{"formula": "orthorhombic cadmium diphosphide", "xc": "optB88-vdW", "theoretical electronic band gap [eV]": 1.5, "lab value": "CdP2 (P43212): band gap = 2.02 eV (single crystal, 293 K)"}